Computed values

Crystal; Symmetry; System; Functional; Remark; Result; experiment
V15MnCa16O48; P-1, No. 2; -; r2SCAN+U; -; calculated VBM–CBM gap 0.48 eV; -
Nb3LaSr3O12; R3, No. 146; -; HSE06; -; ΔH_f -3.10 eV/atom; -
stannite Cu2CdSnS4; I-42m; -; the study of doping limits (r2SCAN+rVV10, against HSE06's band edges); -; "E_F − E_V at the p-type doping limit 0.18 eV; depth of the n-type pinning level below the bottom of the conduction band 0.31 eV"; -
YB2C2; P4/mbm, No. 127; -; r2SCAN+rVV10; -; mean atomic volume 10.1 A^3/atom; -
Fe4CoZnO8; F-43m, No. 216; -; r2SCAN; -; "mass per unit volume 5.31 g/cm3; energy relative to the most stable decomposition products 38 meV/atom; cohesive energy per atom 4.97 eV/atom"; -
(001)-oriented IrGe surface; Pnma, No. 62; -; PBEsol; -; surface formation energy 1.72 J/m²; -
Ruddlesden–Popper TiLaNaO4; -; -; HSE06; -; mean atomic volume 13.2 A^3/atom; -
Ir2Hf2La; I4/mmm, No. 139; -; r2SCAN; -; ΔH_f -0.90 eV/atom; -
SrPd5; P6/mmm; (21-30) surface; LDA; -; surface formation energy 1.66 J/m²; -
CaSr2O3; P-3m1, No. 164; -; r2SCAN+rVV10; -; "mass per unit volume 4.60 g/cm3; cohesive energy per atom 5.54 eV/atom"; -
ThNa2Se3; C2/m, No. 12; -; r2SCAN+rVV10; -; calculated VBM–CBM gap 2.81 eV; -
(10-17)-oriented Sn2Mg4Ca surface; R-3m, No. 166; -; r2SCAN; on (10−17), N next to Mg, H to Mg and Sn; "r2SCAN NH3(g) dissociative chemisorption barrier 0.31 eV; NH3 dissociation barrier relative to the adsorbed molecule at the r2SCAN level 1.30 eV; transition-state energy E_TS for dissociative adsorption of NH3 (r²SCAN) 0.311 eV"; -
GaBa3N3; P63/m, No. 176; neutral vacant nitrogen site (Vac_N); r2SCAN; unsure; total magnetic moment change ΔM upon vacancy formation 0.00 μ_B; -
Bi2Sr2Se5; P-3m1, No. 164; interstitial nitrogen (N_i); the study of a defect (r2SCAN+rVV10, against HSE06's band edges); -; "defect formation enthalpy at mid-gap E_F under the growth conditions most favourable to the defect 3.60 eV; interstitial E_f at E_F = E_g/2 (elemental chemical potential) 2.57 eV"; -
La3Cr2N6; I4/mmm; -; PBEsol; -; bulk modulus K 177 GPa; -
(201)-oriented Au2CuSr3 surface; Pnma, No. 62; -; r2SCAN+rVV10; -; surface formation energy 0.69 J/m²; -
InPdSc2; Fm-3m, No. 225; -; r2SCAN; -; magnetization M 0.00 μB per atom; -
zinc-blende ZnS; F-43m; -; r2SCAN+rVV10; -; mean atomic volume 19.3 A^3/atom; volume = 20.51 Å³/atom (diffraction)
InZn2Sc2; P4/mbm, No. 127; -; r2SCAN; -; "mass per unit volume 5.78 g/cm3; energy relative to the most stable decomposition products 9 meV/atom; cohesive energy per atom 3.14 eV/atom; density of states at the Fermi energy 0.55 per eV per atom"; -
NbAs; I41md, No. 109; -; PBEsol; -; bulk modulus K 178 GPa; bulk modulus = 180 GPa (tetragonal, high-pressure XRD)
β-V2O5; -; titanium substituting for vanadium (Ti_V); the study of a defect (r2SCAN+rVV10, along one configuration coordinate); -; "FWHM of the defect emission band at 300 K 0.58 eV; defect Huang-Rhys factor S 11.5"; -
W12TiAl7O48; P1, No. 1; -; r2SCAN; the magnetic order is undecided; magnetization M 0.01 μB per atom; -
Pd2Sr2Si; C2/c, No. 15; -; r2SCAN+rVV10; -; bulk modulus K 59 GPa; -
MnY6Te2; P-62m, No. 189; -; r2SCAN; -; "mass per unit volume 5.58 g/cm3; energy relative to the most stable decomposition products 7 meV/atom; cohesive energy per atom 4.32 eV/atom; density of states at the Fermi energy 0.55 per eV per atom"; -
CdCu4P10; R3m, No. 160; -; r2SCAN; -; ΔH_f -0.12 eV/atom; -
(221)-oriented L12 Pt3Nd surface; -; -; LDA; -; surface formation energy 1.68 J/m²; -
(21-34)-oriented ScLa3O6 surface; R-3, No. 148; -; r2SCAN; -; IP 4.29 eV; -
AgScGe; P-62m, No. 189; -; r2SCAN; -; γ (most stable face and termination) 1.33 J/m²; -
LiKSe; P4/nmm, No. 129; spin-restricted; r2SCAN; -; mean atomic volume 24.4 A^3/atom; LiKSe (P4/nmm): volume = 24.62 Å³/atom (diffraction)
(100)-oriented InNi4Zr surface; F-43m, No. 216; -; r2SCAN; on (100), next to Ni and Zr; energy of dissociatively adsorbed NH3 with adjacent fragments, using the r²SCAN functional -1.80 eV; -
ThGdSb2; R-3m, No. 166; -; r2SCAN+rVV10; -; "modulus of rigidity 40 GPa; Young's modulus 101 GPa"; -
TiCo4Ge3; P4/mmm; (101) surface; r2SCAN; -; surface formation energy 1.74 J/m²; -